First-principles data

Calculations on V_Li^{×} in LiBaP (P-6m2) (54-atom supercell) with HSE06 yield a calculated widest gap near the Fermi level of 1.183 eV and a largest spin moment on one atom of 0.033 μB.
Calculations on Zr_In in gadolinium indate (GdInO3) (P63cm) (1 out of 6) with r2SCAN yield a calculated widest gap near the Fermi level of 2.475 eV and a calculated gap between filled and empty levels of 0.000 eV.
With HSEsol, we obtain for Y substituting for Zr in ZrTiO4 (P2/c) (1 in 4) a calculated widest gap near the Fermi level of 4.128 eV, a calculated gap between filled and empty levels of 0.000 eV, a net spin moment of the cell of 0.998 μB and a largest spin moment on one atom of 0.131 μB. When undoped ZrTiO4 (alloy, Pbcn) is measured, the band gap is 3.65 eV (diffuse reflectance at room temperature).
Calculations on As_P in BaThP2O8 (C2/c) (1 out of 8) with LC-ωPBE yield a calculated widest gap near the Fermi level of 13.07 eV and a calculated gap between filled and empty levels of 13.07 eV.